PBE predicts that Ba2ZrFeO6 (barium zirconium iron oxide) (#225) has a maximum site-projected spin moment of 1.679 Bohr magnetons. revPBE gives ordered Ge0.25Si0.75 (#156) (remark: without LO-TO splitting) a maximum zone-center phonon frequency (no LO-TO splitting) of 476 cm⁻¹. When Ge0.25Si0.75 (diamond-type random alloy, Fd-3m) is measured, the highest zone-centre phonon is 502 cm⁻¹ (film, 300 K, Raman scattering). GW (G0W0@LDA) predicts that HfPtS4 (hafnium platinum sulfide) (#10) (biaxially strained by +1.6% in the (001) plane) has a calculated min. direct gap of 1.558 eV. HSE06 predicts that Y6ScInN8 (yttrium scandium indium nitride) (#10) has a calculated min. direct gap of 1.461 eV. AM05 gives ZrHfSi4 (P2/c) a DOS near E_F (about ±0.4 eV) of 0.331 states/eV per atom. AM05 predicts that Ni3Ag3In2 intermetallic (#6) has a calculated energy gap of 0.00 eV. PBE gives SbAlPAs (#156) a cell volume per atom of 27.8 Å³ per atom. LDA gives GaAl5As6 (gallium aluminum arsenide) (#25) (remark: doubtful) a conduction-band effective mass of 0.34 m₀. PET-OMat-S (machine-learned potential) gives Mn2Co2N (manganese cobalt nitride) (#123) a cell volume per atom of 10.7 Å³ per atom. PBE+U gives a 2D slab of CrOBr (both in-plane lattice constants changed by +1.5%) a conduction-band effective mass of 1.01 m₀. PBE+D3(BJ) predicts that ZrSeTe (#186) has a cell volume per atom of 26.7 Å³ per atom. PET-OMat-S (machine-learned potential) predicts that Pb3Zr2Te7 (lead zirconium telluride) (#139) has a cell volume per atom of 34.8 Å³ per atom.